Simulation summary

| Crystal | Space group | System | measured | Method | Remark | Result |
|---|---|---|---|---|---|---|
| MoNi2Ir | Pnma | - | - | r²SCAN | - | shear elastic modulus 107 GPa; tensile modulus 286 GPa |
| In24VAs7O56 | C2 | - | - | HSE | - | calculated energy band gap 2.69 eV |
| Pd16B3 (111) surface | C2/c | - | - | r²SCAN | - | work function Φ 4.64 eV |
| Pt2CuSn | I4/mmm | - | - | DFT-LDA | - | mass density 15.92 g cm⁻³; decomposition energy ΔEd (compound minus competing phases) 35 meV atom⁻¹; electronic density of states at the Fermi level N(EF) 0.26 per eV per atom |
| ordered SrSe0.25S0.75 | C2/m | - | - | r2SCAN+rVV10 | - | B0 52 GPa |
| NaSnO(AsO4) | C2/c | - | - | HSE | - | average volume per atom 12.9 A^3/atom |
| HfVO4 | C2/m | - | - | r2SCAN+U | the magnetic order is undecided | magnetic moment per atom 0.17 μ_B/atom |
| BiScO4 | P2/c | - | - | r2SCAN+rVV10 | - | E_form -2.21 eV per atom |
| Cu2TcCl6 | R-3 | - | - | r2SCAN+rVV10 | - | B0 24 GPa |
| LuB12 | Fm-3m | (311) surface | - | r2SCAN+rVV10 | - | surface formation energy 3.28 J/m2 |
| monoclinic sodium nickel dioxide (10-1) surface | - | on: anion, u: Ni 5 | - | r2SCAN+U with 5 eV on Ni | - | adsorption energy of atomic hydrogen on a surface anion -1.23 eV |
| YSc7Cr8Te8O48 | P-1 | - | - | r2SCAN+U | - | shear elastic modulus 94 GPa; tensile modulus 238 GPa |
| FeCo5Ga4 | P4/mmm | - | - | r²SCAN | 87% if the elements aren't told apart | area fraction of the dominant facet family in the Wulff shape 52 % |
| HoIn | Pm-3m | - | volume = 26.88 Å³/atom (diffraction) | GGA-PBEsol | - | average volume per atom 24.9 A^3/atom |
| Y4Bi8Ta3WO28 | P2/m | - | - | r²SCAN | - | magnetic moment per atom 0.00 μ_B/atom |
| YCuSi (11-20) surface | P6_3/mmc | slab: large | - | RPBE | - | DFT (RPBE) adsorption energy for H* -0.738 eV |
| Ca3Rh4Sn4 (211) surface | I-43m | - | - | r²SCAN | - | surface formation energy 1.13 J/m2 |
| Cu2HgSiTeS3 | Cm | interstitial Na | - | the study of a defect (r2SCAN, against HSE06's band edges) | - | E_form (mid-gap Fermi level, growth conditions favoring the defect) 1.44 eV; formation energy of the interstitial with the Fermi level at midgap, referenced to the pure element -0.57 eV |
| Nb9Mn2Ge8 | Pnma | - | - | r²SCAN | - | magnetic moment per atom 0.00 μ_B/atom |
| HoGeSi | Cmcm | - | - | DFT-LDA | 4f moments left out | magnetic moment per atom 0.00 μ_B/atom |
| TlCuHfSe3 | Pnma | - | - | HSE | - | calculated energy band gap 1.25 eV |
| Sr2Ag3 | Cmcm | - | - | r²SCAN | - | average volume per atom 28.9 A^3/atom |
| HfTi2 | P6/mmm | (11-20) surface | - | r²SCAN | - | surface formation energy 2.11 J/m2 |
| HfGeO4 | I41/a | - | - | HSE | without LO-TO splitting | highest phonon wavenumber at q = 0 (without LO–TO splitting) 811 cm-1 |
| Zn2WO4 | C2/c | Li replacing Zn | - | the study of a defect (r2SCAN, against HSE06's band edges) | - | E_form (mid-gap Fermi level, growth conditions favoring the defect) 0.81 eV |
| platinum digermanide | Fm-3m | - | - | r²SCAN | - | shear elastic modulus 12 GPa; tensile modulus 34 GPa |
| (NH4)2NaAlF6 | Fm-3m | - | - | HSE | - | calculated smallest direct gap 9.07 eV |
| Tl16Hg7MoTe16 | Cm | - | - | r2SCAN+rVV10 | - | B0 22 GPa |
| V4MoMn | P4/mmm | - | - | r²SCAN | - | elongation ratio of the Wulff shape 1.02; flatness of the Wulff construction 1; mean specific surface energy of the Wulff polyhedron 2.589 J/m2; formation energy of a 5 nm nanoparticle 0.170 eV per atom |
| CaNi6Si4 | P-6m2 | - | - | r²SCAN | - | E_form -0.58 eV per atom |
| Cu6TiMoSe8 | P-42m | - | - | r²SCAN | - | average volume per atom 21.9 A^3/atom |
| MnSc8Al7F48 | P-1 | - | - | r²SCAN | - | mass density 2.97 g cm⁻³; decomposition energy ΔEd (compound minus competing phases) 6 meV atom⁻¹; cohesive energy of the solid 5.60 eV per atom |